A (210) slab of ReFeP [Pnma, No. 62] (NSP calculation) was studied in r2SCAN meta-GGA, where its work function equals 4.74 eV.

Zn2PtO4 [Cmm2] was studied in HSE06 hybrid DFT, where its volume equals 11.2 Å³/atom.

A neutral Se vacancy in Ca₃AgAlAs₂Se₂ [Cc, No. 9] (Se-rich chemical potentials) was studied in HSE06 hybrid DFT, where its formation energy equals 3.03 eV.

Within r2SCAN meta-GGA, a (011) slab of La₃YSi₄O₁₄ [P1, No. 1] is found to have a surface energy of 1.02 J/m2.

TaVO₅ [P4/n, No. 85] was studied in r²SCAN+U, where its volume equals 13.0 Å³/atom. As measured, TaVO5 (Pnma) has a volume of 16.19 Å³/atom (diffraction).

Within r2SCAN meta-GGA, LiBa₂HgPSF₂ [P222₁, No. 17] is found to have a volume of 21.7 Å³/atom.

AuHf₁₈Sn₅O₄₈ [P2, No. 3] was studied in r2SCAN meta-GGA, where its formation energy equals -3.19 eV/atom.

Within r²SCAN-L, NbNi₂Cu₂ [Cmcm, No. 63] is found to have a magnetic moment of 0.00 μB/atom.

Within r2SCAN meta-GGA, AgCr2F7 [P-1] is found to have a magnetic moment of 0.00 μB/atom.

NiPdAl₂ [P4/mmm, No. 123] was studied in r2SCAN meta-GGA, where its density equals 7.01 g/cm³, its energy above competing phases equals 27 meV/atom, its cohesive energy equals 4.76 eV/atom and its states at Fermi level equals 0.34 per eV per atom.

KAg₂SbS₄ [I4̄2m, No. 121] was studied in r2SCAN meta-GGA, where its electronic permittivity by r2SCAN equals 5.89.

Within HSE06 hybrid DFT, Zn₄Be₆Ge₃Si₇N₂₀ [Pc, No. 7] is found to have a magnetic moment of 0.00 μB/atom.